{"compound": "beta-tungsten monoboride", "space_group": "Cmcm, orthorhombic", "system": "(010) surface plane", "method": "DFT (r2SCAN)", "vacuum work function [eV]": 4.56}
{"compound": "LiPtCu6", "space_group": "Fm-3m", "method": "DFT (r2SCAN)", "formation energy per atom [eV/atom]": -0.12}
{"compound": "Cs2GeCl4", "space_group": "Pnma, orthorhombic", "method": "r²SCAN+rVV10", "average volume per atom [Å³/atom]": 33.9}
{"compound": "LuScAl2O6", "space_group": "Pmn2_1, orthorhombic", "method": "hybrid DFT (HSE06)", "calculated bandgap [eV]": 6.79}
{"compound": "CsCdTe2", "space_group": "P2_1/c, monoclinic", "system": "(111) surface plane", "method": "r²SCAN+rVV10", "remark": "perhaps lowered by a distortion", "surface energy σ [J m⁻²]": 0.18}
{"compound": "Cu3Pa7O19", "space_group": "C2, monoclinic", "method": "r²SCAN+U", "average volume per atom [Å³/atom]": 15.2}
{"compound": "PbSn7O16", "space_group": "Cmmm", "method": "r²SCAN+rVV10", "net magnetization [μB/atom]": 0.00}
{"compound": "SrMn(CO3)2", "space_group": "P6_3/m, hexagonal", "method": "r²SCAN+U", "minimum optical vibrational frequency [1/cm]": 44}
{"compound": "Al4Rh2O9", "space_group": "P-3c1, trigonal", "method": "DFT (r2SCAN)", "volumetric mass density [g/cc]": 5.50, "E_hull (compound itself excluded from the hull) [meV atom⁻¹]": 65, "crystal binding energy relative to isolated atoms [eV/atom]": 5.84}
{"compound": "zinc molybdate", "space_group": "P2/c, monoclinic", "method": "DFT (r2SCAN)", "calculated bandgap [eV]": 2.53, "experiment": "optical gap 3.17 eV (at an unstated temperature, by optical absorption, on a powder of microcrystals)"}
{"compound": "Hg3In2", "space_group": "I-43d, cubic", "method": "DFT (r2SCAN)", "hyperbolic bandwidth [eV]": 0.00, "C*ab": 1, "perceptual lightness L*": 90, "a*": -1, "b* color value (+ yellow, − blue)": 0.0, "plasma energy (minimum over polarisation directions) [eV]": 3.92}
{"compound": "HgIn2SnP4", "space_group": "I-4, tetragonal", "method": "hybrid DFT (HSE06)", "calculated bandgap [eV]": 0.80}